First-principles data

| Formula | Symmetry | System | Functional | Remark | Result | measured |
|---|---|---|---|---|---|---|
| monoclinic In3Ag5O4 | C2/m, no. 12 | - | PBEsol+D3(BJ) | - | near-Fermi-level density of states (DOS, window half-width ≈ 0.4 eV) 0.224 states/eV per atom | - |
| ZrOs2 | P63/mmc | - | LDA | - | near-Fermi-level density of states (DOS, window half-width ≈ 0.4 eV) 0.906 states/eV per atom | - |
| α-Mn3O4 | - | - | PBEsol | not the ground state | near-Fermi-level density of states (DOS, window half-width ≈ 0.4 eV) 0.301 states/eV per atom; electron spin polarization in an energy window around EF 34.59 %; maximum local spin moment 4.286 μ_B | ordered moment 3.05 μB (hausmannite, for Mn, 29 K, octahedral B site) |
| TaW3Se5Te3 | Pm | - | LDA | doubtful: the average over energy may be far from the value at the Fermi level itself, and can even change the other way | near-Fermi-level density of states (DOS, window half-width ≈ 0.4 eV) 0.294 states/eV per atom | - |
| HfTi6N7 | I4/mmm | +1% biaxial strain in the (001) plane | r2SCAN | - | near-Fermi-level density of states (DOS, window half-width ≈ 0.4 eV) 0.418 states/eV per atom; ΔE vs. the undeformed cell 3.851 meV/atom; mean biaxial stress (tension positive) 6.276 GPa | - |
| tetragonal MnPt6Si | P4/mmm, no. 123 | - | RPBE | not the ground state | near-Fermi-level density of states (DOS, window half-width ≈ 0.4 eV) 0.667 states/eV per atom | - |
| WMo6CrN8 | Pm | -2% biaxial strain in the (001) plane | PBE | - | near-Fermi-level density of states (DOS, window half-width ≈ 0.4 eV) 0.438 states/eV per atom | - |
| orthorhombic Zr2CN | Pnma, no. 62 | - | r2SCAN | - | near-Fermi-level density of states (DOS, window half-width ≈ 0.4 eV) 0.301 states/eV per atom; energy per atom referenced to the Pm atomic arrangement 3.938 meV/atom | - |
| FeGa2Te4 | P-42m | at 3 GPa | PBEsol | - | near-Fermi-level density of states (DOS, window half-width ≈ 0.4 eV) 0.477 states/eV per atom; maximum local spin moment 2.845 μ_B | - |
| monoclinic RuCo3NiSi10 | Cm, no. 8 | at 12 GPa | r2SCAN+rVV10 | - | near-Fermi-level density of states (DOS, window half-width ≈ 0.4 eV) 0.301 states/eV per atom | - |
| trigonal VSi2C3 | P3m1, no. 156 | on the lattice of MoSi2C3 | PBE | doubtful: the average over energy may be far from the value at the Fermi level itself, and can even change the other way | near-Fermi-level density of states (DOS, window half-width ≈ 0.4 eV) 0.300 states/eV per atom | - |
| Mg14AgSb | P-6m2 | +2% uniaxial strain along [0001], other dimensions held | PBEsol | - | near-Fermi-level density of states (DOS, window half-width ≈ 0.4 eV) 0.393 states/eV per atom; ΔE vs. the undeformed cell 1.997 meV/atom; σ_uniaxial (tensile > 0) 1.496 GPa | - |
| Nb2AsP | Cm | -4.5% uniaxial strain along [100] | revPBE | - | near-Fermi-level density of states (DOS, window half-width ≈ 0.4 eV) 0.264 states/eV per atom | - |
| trigonal Nb2W2S7Se | P3m1, no. 156 | - | LDA | - | near-Fermi-level density of states (DOS, window half-width ≈ 0.4 eV) 0.363 states/eV per atom | - |
| TiMoS3Se | P3m1 | - | LDA | - | near-Fermi-level density of states (DOS, window half-width ≈ 0.4 eV) 0.315 states/eV per atom | - |
| Cu4O3 | I41/amd | +3.6% biaxial strain in the (001) plane, other dimensions held | LDA | - | near-Fermi-level density of states (DOS, window half-width ≈ 0.4 eV) 0.491 states/eV per atom; electron spin polarization in an energy window around EF 2.03 %; maximum local spin moment 0.159 μ_B; mean biaxial stress (tension positive) 8.873 GPa | unstrained Cu4O3 (I41/amd): ordered moment 0.46 μB (single crystal, for Cu, single-crystal neutron diffraction) |
| ZrFe6Si6 | Cmmm | +2.25% uniaxial strain along [1-100], other dimensions held | r2SCAN | - | near-Fermi-level density of states (DOS, window half-width ≈ 0.4 eV) 0.620 states/eV per atom; maximum local spin moment 2.079 μ_B | - |
| monoclinic Si2CGe | Pm, no. 6 | - | PBEsol | - | near-Fermi-level density of states (DOS, window half-width ≈ 0.4 eV) 0.132 states/eV per atom | - |
| hexagonal InVTe4 | P-6m2, no. 187 | no spin | LDA | doubtful | near-Fermi-level density of states (DOS, window half-width ≈ 0.4 eV) 0.757 states/eV per atom | - |
| monoclinic NbSi7C8 | Cm, no. 8 | - | TPSS | - | near-Fermi-level density of states (DOS, window half-width ≈ 0.4 eV) 0.181 states/eV per atom | - |
| delta-MoN | P63mc | - | PBE | - | near-Fermi-level density of states (DOS, window half-width ≈ 0.4 eV) 0.400 states/eV per atom | - |
| orthorhombic RhPtO4 | Pmmm, no. 47 | -1.2% biaxial strain in the (001) plane | PBE | - | near-Fermi-level density of states (DOS, window half-width ≈ 0.4 eV) 0.546 states/eV per atom; ΔE vs. the undeformed cell 5.685 meV/atom; mean biaxial stress (tension positive) -6.939 GPa | - |
| orthorhombic CuSnO2 | Pmm2, no. 25 | - | LDA | - | near-Fermi-level density of states (DOS, window half-width ≈ 0.4 eV) 0.408 states/eV per atom; maximum local spin moment 0.000 μ_B | - |
| tetragonal MgAl | P4/mmm, no. 123 | - | PBEsol | - | near-Fermi-level density of states (DOS, window half-width ≈ 0.4 eV) 0.394 states/eV per atom; energy per atom referenced to the R-3m atomic arrangement -33.01 meV/atom | - |
| tetragonal Mg6CdFeO8 | P4/mmm, no. 123 | +1% biaxial strain in the (001) plane | PBE | doubtful | near-Fermi-level density of states (DOS, window half-width ≈ 0.4 eV) 0.165 states/eV per atom; electron spin polarization in an energy window around EF -90.94 % | - |
| tetragonal Ni9Al2Ge | P4/mmm, no. 123 | +0.75% biaxial strain in the (100) plane | PBEsol | doubtful | near-Fermi-level density of states (DOS, window half-width ≈ 0.4 eV) 0.778 states/eV per atom; electron spin polarization in an energy window around EF -23.12 % | - |
| orthorhombic Ta2WMoS8 | Pmm2, no. 25 | -1% biaxial strain in the (010) plane | PBE+D3(BJ) | - | near-Fermi-level density of states (DOS, window half-width ≈ 0.4 eV) 0.422 states/eV per atom | - |
| HfPt3Te8 | C2/m | - | r2SCAN+rVV10 | doubtful: it relaxed to a cell whose proportions differ from the given one's by over 8% | near-Fermi-level density of states (DOS, window half-width ≈ 0.4 eV) 0.309 states/eV per atom; Voigt–Reuss–Hill shear modulus 15.54 GPa; VRH-averaged elastic modulus E 39.86 GPa; Poisson's ratio (Hill) 0.282 | - |
| rhombohedral IrNi3Si8 | R-3m, no. 166 | -2.4% biaxial strain in the (0001) plane | PBE | - | near-Fermi-level density of states (DOS, window half-width ≈ 0.4 eV) 0.262 states/eV per atom; ΔE vs. the undeformed cell 13.09 meV/atom; mean biaxial stress (tension positive) -5.951 GPa | - |
| trigonal Sn5Si7 | P3m1, no. 156 | on the lattice of Ge5Si7 | optB88-vdW | - | near-Fermi-level density of states (DOS, window half-width ≈ 0.4 eV) 0.152 states/eV per atom | - |
| orthorhombic TaNb3O8 | Pmmm, no. 47 | +2% biaxial strain in the (010) plane, other dimensions held | WC | - | near-Fermi-level density of states (DOS, window half-width ≈ 0.4 eV) 0.507 states/eV per atom | - |
| trigonal HfZr2N3 | P-3m1, no. 164 | +0.5% uniaxial strain along [11-20] | r2SCAN | - | near-Fermi-level density of states (DOS, window half-width ≈ 0.4 eV) 0.250 states/eV per atom; ΔE vs. the undeformed cell 0.417 meV/atom; σ_uniaxial (tensile > 0) 2.292 GPa | - |